We ran PBEsol on MgZn3O4 (No. 25) (ε_[100] = -1.6%, uniaxial) and found that its calculated band gap is 1.28 eV. Experimentally, Mg0.25Zn0.75O (alloy, wurtzite, P63mc) has a band gap of 3.8 eV (film, 300 K, optical absorption).

We ran PBE on CeMgBiSb (P4/nmm) and found that its net magnetization is 0.36 μ_B/atom.

We ran AM05 on TiHf2TaO8 (Pmmm) (remark: doubtful: it includes the strain energy of another functional's geometry) and found that its E_f is -3.08 eV atom⁻¹.

When GeSi2O6 (No. 21) (constrained to the SnSi2O6 lattice) is calculated with PBEsol (remark: doubtful), the m_h* (harmonic average over directions) is 3.073 m_0.

When rhombohedral graphite (C) is calculated with GFN1-xTB (tight binding), the volume is 8.5 Å3/atom. In experiments on it, the volume is 8.74 Å³/atom (diffraction).

When MgPb3S2Se2 (No. 8) is calculated with PET-OMAD-S (machine-learned potential), the lowest zone-center optical phonon frequency (negative if imaginary) is 44.46 cm^-1.

We ran LDA on Cd2SeTe (No. 156) (under biaxial strain of -1% in the (11-20) plane) and found that its volume is 29.9 Å3/atom.

When LaZrCoAu (No. 38) is calculated with PET-OMat-S (machine-learned potential), the lowest zone-center optical phonon frequency (negative if imaginary) is 34.87 cm^-1.